{"compound": "ordered ZrS1.6Se0.4", "space_group": "P-3m1, trigonal", "system": "at the lattice parameters of Sn5S8Se2", "method": "PBE+D3(BJ)", "electron effective mass m* [m_e]": 0.65}
{"compound": "BiPb2TaO6", "space_group": "Fm-3m, cubic", "method": "GGA-PBE", "electron effective mass m* [m_e]": 0.34}
{"compound": "ordered Ga0.75Al0.25N", "space_group": "Cm, monoclinic", "system": "biaxially strained by +3% in the (100) plane, cell otherwise fixed", "method": "LDA", "electron effective mass m* [m_e]": 0.19}
{"compound": "wurtzite ZnS", "space_group": "P63mc, hexagonal", "system": "[1-100] axis strained uniaxially by +3%", "method": "GGA-PBEsol", "electron effective mass m* [m_e]": 0.17, "expt.": "unstrained ZnS (P63mc): electron mass 0.28 m_e (experimental value quoted from Madelung's 1992 compilation)"}
{"compound": "KCaCO3F", "space_group": "P-6m2, hexagonal", "method": "GGA-PBEsol", "electron effective mass m* [m_e]": 0.60}
{"compound": "wurtzite CdS", "space_group": "P63mc", "system": "+2.4% biaxial strain in the (11-20) plane, other dimensions held", "method": "LDA", "electron effective mass m* [m_e]": 0.10, "expt.": "unstrained CdS (P63mc): electron mass 0.2 m_e (300 K)"}
{"compound": "Sr4Nb2O9", "space_group": "P-3m1, trigonal", "method": "SCAN", "electron effective mass m* [m_e]": 0.81}
{"compound": "PbSi3C4", "space_group": "Amm2, orthorhombic", "method": "GLLB-SC", "electron effective mass m* [m_e]": 0.32}
{"compound": "CuAu-ordered Ga2AsP", "space_group": "P-4m2", "system": "-4.5% biaxial strain in the (001) plane", "method": "r²SCAN+D3(BJ)", "electron effective mass m* [m_e]": 0.34}
{"compound": "ordered AlP0.5As0.5", "space_group": "R3m, rhombohedral", "method": "GGA-PBEsol", "electron effective mass m* [m_e]": 0.32}
{"compound": "LaPbAlTiO6", "space_group": "P42/mmc", "method": "r²SCAN", "remark": "doubtful", "electron effective mass m* [m_e]": 1.47}
{"compound": "ordered AlP0.25As0.75", "space_group": "Pmm2, orthorhombic", "system": "(001) biaxial strain, ε = +0.75%", "method": "GGA-PBEsol", "remark": "doubtful", "electron effective mass m* [m_e]": 0.30}
{"compound": "SnSiO4", "space_group": "Pc", "system": "+2% biaxial strain in the (001) plane", "method": "r²SCAN", "electron effective mass m* [m_e]": 0.61}
{"compound": "Y3LuO6", "space_group": "R3, rhombohedral", "method": "LDA", "electron effective mass m* [m_e]": 0.46}
{"compound": "MgScYO4", "space_group": "Aem2", "system": "at 6 GPa", "method": "r²SCAN", "electron effective mass m* [m_e]": 1.16}
{"compound": "ordered InGa0.5Al0.5O3", "space_group": "P-6m2, hexagonal", "method": "GGA-PBE", "electron effective mass m* [m_e]": 0.22}
{"compound": "R-Nb2O5", "method": "GGA-PBE", "electron effective mass m* [m_e]": 0.59, "expt.": "Nb2O5 (α): electron mass 4 m_e (oxygen-deficient, n-type, Seebeck effect)"}
{"compound": "YSc3InN5", "space_group": "Cm", "system": "+1.2% uniaxial strain along [010]", "method": "GGA-PBE", "electron effective mass m* [m_e]": 0.39}
{"compound": "Ga6AsN5", "space_group": "P31m, trigonal", "method": "LDA", "electron effective mass m* [m_e]": 0.10}
{"compound": "ordered Ta1.5Nb0.5O5", "space_group": "Pm, monoclinic", "method": "vdW-DF-C09", "electron effective mass m* [m_e]": 0.54}
{"compound": "ordered In0.8Al0.2P", "space_group": "R3m, rhombohedral", "method": "GGA-PBE", "electron effective mass m* [m_e]": 0.07}
{"compound": "CsRbTeI6", "space_group": "F-43m", "system": "+4.5% uniaxial strain along [001]", "method": "SCAN", "electron effective mass m* [m_e]": 0.26}
{"compound": "vacancy-ordered double perovskite Rb2SnBr6", "method": "GGA-PBEsol", "electron effective mass m* [m_e]": 0.30}
{"compound": "LiScO2", "space_group": "P41212, tetragonal", "method": "optB88-vdW", "electron effective mass m* [m_e]": 0.63}